DFT results

tetragonal ZrO2 was studied in PBE (remark: without LO-TO splitting), where its maximum zone-center phonon frequency (no LO-TO splitting) equals 621 1/cm. As measured, ZrO2 (P42/nmc) has a highest zone-centre phonon of 648 cm⁻¹ (tetragonal, powder, Raman spectroscopy).
Within LDA, 1T-TiSe2 (space group P-3m1) (-1% biaxial strain in the (0001) plane) is found to have a minimum optical phonon frequency ω_min at the Γ point (imaginary modes negative) of 143.1 1/cm.
Within GFN1-xTB (tight binding), Al3PAs2 (space group Imm2) (-0.5% uniaxial strain along [010]) is found to have an elastic strain energy of 0.149 meV/atom and an applied uniaxial stress (σ > 0 for tension) of -0.446 GPa.
Sn3S5Se (space group P3m1) (-1.5% biaxial strain in the (0001) plane) was studied in r2SCAN+D3(BJ), where its me* equals 0.37 m0.
Within PBEsol, ordered Cd0.75Zn0.25S (space group P-43m) (at 6 GPa) is found to have an average high-frequency dielectric constant of 6.356.
GeSi2O6 (space group C222) (+3.6% biaxial strain in the (100) plane) was studied in r2SCAN, where its atomic volume equals 15.0 Å³/atom.
Within PBEsol, CoCuAl2 (space group P4/mmm) (at 6 GPa) (remark: doubtful) is found to have a highest spin moment of any atom of 0.237 μB.
A sheet of SnGeSSe (+2% biaxial strain in its plane) was studied in LAK (remark: doubtful), where its electron affinity χ equals 3.39 eV.
Within PBEsol, ZrSiO4 (space group P-42_1m) (at 2.5 GPa) is found to have a me* of 2.21 m0.
Within PBEsol, Zr10Pb7 (space group P-31m) is found to have a crystal density of 10.09 g/cm^3, a mean nearest-neighbour (NN) spacing of 2.921 Å, a unit cell dimension a of 8.693 Å, a c-axis lattice parameter of 5.943 Å and an average first-shell bond length around the Pb site of 3.171 Å.
Within r2SCAN, AgNiPdSn (space group P3m1) is found to have a calculated band gap of 0.00 eV.
MgAgZn2 (space group Fm-3m) was studied in PBE+D3(BJ), where its atomic volume equals 16.1 Å³/atom.
Within LAK, PbSrPt2O6 (space group P-6m2) is found to have a me* of 0.76 m0.
half-Heusler HfNiSn was studied in GW (G0W0@PBE), where its calculated minimum direct band gap equals 1.864 eV.
Within WC, MgCr2S4 (space group Fd-3m) (at 5 GPa) is found to have a magnetic moment of 0.86 μB per atom.
chalcopyrite MgSiAs2 (space group I-42d) was studied in PBE (remark: without LO-TO splitting), where its maximum zone-center phonon frequency (no LO-TO splitting) equals 377 1/cm.
Within LDA, HfSiO4 (space group P-42_1m) (at 2.5 GPa) is found to have a direction-averaged hole mass mh (harmonic mean) of 2.110 m0.
Within r2SCAN+rVV10, a sheet of WSeTe (+1% biaxial strain in its plane) is found to have a calculated band gap of 1.49 eV.
Fe2RhCo (space group Cmmm) (+0.5% biaxial strain in the (100) plane) was studied in PBEsol, where its DOS near EF (about ±0.2 eV) equals 0.933 states/eV per atom, its spin polarisation of the electronic states near the Fermi level equals -61.98 %, its highest spin moment of any atom equals 2.900 μB, its elastic strain energy equals 0.367 meV/atom and its ⟨σ∥⟩ (tension positive) equals 1.228 GPa.
B20 CoGe (space group P213) was studied in PBEsol, where its magnetic moment equals 0.00 μB per atom.
CuIn2 (space group P-3m1) (at 4 GPa) was studied in PET-MAD-S 1.6 (machine-learned potential), where its minimum optical phonon frequency ω_min at the Γ point (imaginary modes negative) equals 66.49 1/cm.
Within PBEsol, MgCd5Se3Te3 (space group P3m1) (-1% uniaxial strain along [0001]) is found to have a mean lateral strain ε_lat of 0.307 %.
Within LDA, a sheet of InScSTe2 (+2% biaxial strain in its plane) is found to have a calculated minimum direct band gap of 1.203 eV.
A sheet of HfSSe (on the lattice of PtSSe) was studied in LDA, where its electron affinity χ equals 5.34 eV.
MgSnAs2 (space group R3m) was studied in PBE+D3(BJ) (remark: doubtful), where its DOS near EF (about ±0.2 eV) equals 0.057 states/eV per atom.
Within LDA, VSi (space group Cmmm) is found to have a DOS near EF (about ±0.2 eV) of 0.738 states/eV per atom and an average band velocity magnitude at EF of 4.431 10⁵ m/s.
Within LDA (VWN), Zr3N (space group R-3c) (-1.5% biaxial strain in the (0001) plane) is found to have a calculated band gap of 0.00 eV.
Within PBE, MgMnTe2 (space group P-3m1) (remark: not the ground state) is found to have a crystal density of 5.386 g/cm^3, a mean nearest-neighbour (NN) spacing of 2.941 Å, a unit cell dimension a of 4.196 Å, a c-axis lattice parameter of 6.762 Å and an average Te-site bond length (6 nearest neighbors) of 2.954 Å.
InBN2 (space group R3m) (at 8 GPa) was studied in PBE, where its atomic volume equals 10.3 Å³/atom.
gamma-ZrH was studied in LDA, where its atomic volume equals 12.4 Å³/atom. Experimentally, it has a volume of 13.01 Å³/atom (diffraction).
Within SevenNet-l3i5 (machine-learned potential), YSi2NbO8 (space group I-4) (-3.6% biaxial strain in the (001) plane, other dimensions held) is found to have an elastic strain energy of 46.05 meV/atom and a ⟨σ∥⟩ (tension positive) of -21.33 GPa.
Within PBEsol, MgFe2O4 (space group I4_1/amd) (-2.4% uniaxial strain along [100], other dimensions held) (remark: doubtful) is found to have an elastic strain energy of 5.154 meV/atom.